Calculated properties

According to PET-OMat-S (machine-learned potential), Zn2Ga2C3 (space group R3m) has a volume of 12.6 Å³ per atom. According to GGA-PBEsol, TiAl (space group P-6m2) (-2% biaxial strain in the (0001) plane) has a volume of 15.7 Å³ per atom. At the r²SCAN level, Ba3Sn2TiO9 (space group P4/mmm) shows a volume of 13.7 Å³ per atom. At the EAM (force field) level, antifluorite Mg2Pb (-3% uniaxial strain along [001]) shows a volume of 30.6 Å³ per atom. As measured, unstrained Mg2Pb (Fm-3m) has a volume of 26.38 Å³/atom (293 K, diffraction).